Computed values

Within PBEsol, Be1 Cd2 Pb1 Se4 (space group Pmm2, orthorhombic) is found to have a density of 5.945 g/cm^3, a mean nearest-neighbour distance of 2.467 Å, a cell length a of 4.092 Å, a cell length b of 9.255 Å, a c-axis length of 5.583 Å and a mean distance between the lead site and the 4 closest atoms of 2.912 Å.

Within PBEsol, bilayer calcium ruthenate (space group I4/mmm, tetragonal) is found to have a density of 4.976 g/cm^3, a mean nearest-neighbour distance of 2.050 Å, a cell length a of 3.862 Å, a c-axis length of 19.44 Å and a mean distance between the Ca site and its first-shell neighbors of 2.652 Å.

La2TiMnO6 (space group Fm-3m) was studied in LDA, where its density equals 7.201 g/cm^3, its mean nearest-neighbour distance equals 2.045 Å, its cell length a equals 7.604 Å and its mean distance between the manganese site and the 6 closest atoms equals 1.879 Å.

Ag2 Co1 Sn1 (space group Pm, monoclinic) was studied in PBEsol, where its density equals 9.968 g/cm^3, its mean nearest-neighbour distance equals 2.643 Å, its cell length a equals 4.928 Å, its cell length b equals 4.577 Å, its c-axis length equals 5.810 Å and its angle β between the conventional lattice vectors a and c equals 90.48 deg.

Ge2C3 (space group R3m) was studied in r2SCAN+rVV10, where its density equals 5.395 g/cm^3, its mean nearest-neighbour distance equals 1.772 Å, its cell length a equals 2.871 Å, its c-axis length equals 46.91 Å and its mean distance between the Ge site and its first-shell neighbors equals 1.983 Å.

Al3 Nb2 Zr3 (space group P6_3/mcm, hexagonal) was studied in PBEsol, where its density equals 5.977 g/cm^3, its mean nearest-neighbour distance equals 2.778 Å, its cell length a equals 8.118 Å, its c-axis length equals 5.261 Å and its mean distance between the zirconium site and the 15 closest atoms equals 3.203 Å.

Within PBE, Ca1 P1 Pb1 (space group P-6m2, hexagonal) is found to have a density of 5.619 g/cm^3, a mean nearest-neighbour distance of 3.005 Å, a cell length a of 4.816 Å, a c-axis length of 4.094 Å and a mean distance between the calcium site and the 12 closest atoms of 3.453 Å.

HTaO3 (space group R-3c) was studied in PBEsol, where its density equals 8.577 g/cm^3, its mean nearest-neighbour distance equals 1.563 Å, its cell length a equals 4.648 Å, its c-axis length equals 14.28 Å and its mean distance between the hydrogen site and the 3 closest atoms equals 1.455 Å.

Li1 O2 W1 (space group R-3m, rhombohedral) was studied in PBEsol, where its density equals 10.35 g/cm^3, its mean nearest-neighbour distance equals 2.071 Å, its cell length a equals 2.757 Å, its c-axis length equals 16.29 Å and its mean distance between the tungsten site and the 6 closest atoms equals 2.136 Å.

zinc selenate (space group F-43m, cubic) was studied in PBEsol, where its density equals 3.522 g/cm^3, its mean nearest-neighbour distance equals 1.884 Å, its cell length a equals 7.324 Å and its mean distance between the zinc site and the 12 closest atoms equals 3.025 Å.

Within PBE, Ga2 N1 P1 (space group R3m, rhombohedral) is found to have a density of 4.729 g/cm^3, a mean nearest-neighbour distance of 2.091 Å, a cell length a of 3.562 Å, a c-axis length of 17.68 Å and a mean distance between the nitrogen site and the 4 closest atoms of 2.093 Å.

Within PBEsol, As2 Se4 Sn1 (space group I-4m2, tetragonal) is found to have a density of 5.808 g/cm^3, a mean nearest-neighbour distance of 2.672 Å, a cell length a of 5.522 Å, a c-axis length of 10.96 Å and a mean distance between the arsenic site and the 6 closest atoms of 2.727 Å.

Within PBEsol, GeCdZnO3 (space group P3m1) is found to have a density of 5.737 g/cm^3, a mean nearest-neighbour distance of 1.996 Å, a cell length a of 3.437 Å, a c-axis length of 16.89 Å and a mean distance between the germanium site and the 4 closest atoms of 2.135 Å.

Ag1 Co1 Ge4 Ni2 (space group Pm, monoclinic) was studied in PBEsol, where its density equals 8.444 g/cm^3, its mean nearest-neighbour distance equals 2.360 Å, its cell length a equals 5.475 Å, its cell length b equals 3.491 Å, its c-axis length equals 5.914 Å and its angle β between the conventional lattice vectors a and c equals 90.62 deg.

CaF2 (space group Fm-3m) (-1.5% uniaxial strain along [110]) was studied in r2SCAN, where its density equals 3.219 g/cm^3, its mean nearest-neighbour distance equals 2.345 Å, its distance from calcium to the closest atom in its first coordination shell equals 2.345 Å, its largest Ca–ligand distance in the first coordination shell equals 2.368 Å and its average Poisson strain equals 0.476 %. As measured, unstrained CaF2 (cubic, Fm-3m) has a density of 3.18 g/cm³ (293 K).

Al1 Cu4 Ti3 (space group Im-3m, cubic) was studied in PBEsol, where its density equals 6.413 g/cm^3, its mean nearest-neighbour distance equals 2.614 Å, its cell length a equals 6.037 Å and its mean distance between the copper site and the 8 closest atoms equals 2.614 Å.

Within PBEsol, Cr1 Mn2 (space group Fmmm, orthorhombic) is found to have a density of 8.357 g/cm^3, a mean nearest-neighbour distance of 2.398 Å, a cell length a of 2.788 Å, a cell length b of 3.938 Å, a c-axis length of 11.72 Å and a mean distance between the manganese site and the 8 closest atoms of 2.406 Å.

ordered In0.5Ga0.5P (space group P3m1, trigonal) (P3m1 ordered phase, 12% dissimilar pairs) was studied in LDA, where its density equals 4.637 g/cm^3, its mean nearest-neighbour distance equals 2.403 Å, its cell length a equals 3.948 Å and its c-axis length equals 26.16 Å.

Ti2TaAl5 (space group Pmm2) was studied in PBEsol, where its density equals 5.426 g/cm^3, its mean nearest-neighbour distance equals 2.736 Å, its cell length a equals 3.883 Å, its cell length b equals 4.009 Å, its c-axis length equals 8.092 Å and its mean distance between the tantalum site and the 12 closest atoms equals 2.822 Å.

CaPd5 (space group P6/mmm) was studied in PBE, where its density equals 8.600 g/cm^3, its mean nearest-neighbour distance equals 2.756 Å, its cell length a equals 5.347 Å, its c-axis length equals 4.462 Å and its mean distance between the Pd site and its first-shell neighbors equals 2.700 Å. Measurements on it find a = 5.147, c = 4.224 Å (diffraction).

Within PBE, Hf2 O8 Si1 Zr1 (space group Pmm2, orthorhombic) is found to have a density of 7.687 g/cm^3, a mean nearest-neighbour distance of 1.985 Å, a cell length a of 3.475 Å, a cell length b of 3.507 Å, a c-axis length of 10.71 Å and a mean distance between the silicon site and the 4 closest atoms of 1.913 Å.

Ge1 S6 Zn4 (space group Cc, monoclinic) was studied in PBEsol, where its density equals 4.025 g/cm^3, its mean nearest-neighbour distance equals 2.275 Å, its cell length a equals 11.64 Å, its cell length b equals 6.787 Å, its c-axis length equals 11.63 Å and its angle β between the conventional lattice vectors a and c equals 109.0 deg.

TaNbN2 (space group P-6) was studied in PBEsol, where its density equals 11.16 g/cm^3, its mean nearest-neighbour distance equals 2.080 Å, its cell length a equals 5.189 Å, its c-axis length equals 5.780 Å and its mean distance between the Nb site and its first-shell neighbors equals 2.102 Å.

K5Sr2P3 (space group Fmmm) was studied in PBE, where its density equals 2.244 g/cm^3, its mean nearest-neighbour distance equals 3.317 Å, its cell length a equals 7.532 Å, its cell length b equals 7.583 Å, its c-axis length equals 24.03 Å and its mean distance between the P site and its first-shell neighbors equals 3.410 Å.

Within PBEsol, Heusler TiAlRu2 (space group Fm-3m) is found to have a density of 8.391 g/cm^3, a mean nearest-neighbour distance of 2.611 Å, a cell length a of 6.030 Å and a mean distance between the aluminum site and the 8 closest atoms of 2.611 Å.

ordered In0.5Al0.5N (space group I4_1/amd, tetragonal) was studied in PBE, where its density equals 6.479 g/cm^3, its mean nearest-neighbour distance equals 2.058 Å, its cell length a equals 4.467 Å, its c-axis length equals 8.725 Å and its mean distance between the indium site and the 6 closest atoms equals 2.282 Å.

ordered SrZr0.5Hf0.5O3 (space group P4mm, tetragonal) was studied in PBEsol, where its density equals 6.427 g/cm^3, its mean nearest-neighbour distance equals 2.171 Å, its cell length a equals 4.106 Å, its c-axis length equals 8.291 Å and its closest interatomic contact involving zirconium equals 2.029 Å.

ordered W0.5Mo0.5S2 (space group P-6m2, hexagonal) was studied in rVV10, where its density equals 6.085 g/cm^3, its mean nearest-neighbour distance equals 2.440 Å, its cell length a equals 3.216 Å, its c-axis length equals 12.43 Å and its mean distance between the sulfur site and the 3 closest atoms equals 2.440 Å.

Within PBE+D3(BJ), Al1 Se4 Ta1 (space group P2/m, monoclinic) is found to have a density of 6.605 g/cm^3, a mean nearest-neighbour distance of 2.545 Å, a cell length a of 5.944 Å, a cell length b of 3.519 Å, a c-axis length of 6.297 Å and an angle β between the conventional lattice vectors a and c of 91.02 deg.

Within PBE, CuInGaO4 (space group Imma) is found to have a density of 6.160 g/cm^3, a mean nearest-neighbour distance of 2.040 Å, a cell length a of 6.046 Å, a cell length b of 6.354 Å, a c-axis length of 8.759 Å and a mean distance between the copper site and the 4 closest atoms of 2.043 Å.

Within PBE, cubic tantalum mononitride is found to have a density of 14.99 g/cm^3, a mean nearest-neighbour distance of 2.210 Å, a cell length a of 4.420 Å and a mean distance between the tantalum site and the 6 closest atoms of 2.210 Å. In experiments on it, the density is 15.6 g/cm³ (δ, fcc) and a = 4.323 Å (cubic, powder).

Within PBEsol, Ag6 In1 Si1 (space group P4/mmm, tetragonal) is found to have a density of 9.702 g/cm^3, a mean nearest-neighbour distance of 2.834 Å, a cell length a of 4.083 Å, a c-axis length of 8.111 Å and a mean distance between the silicon site and the 12 closest atoms of 2.840 Å.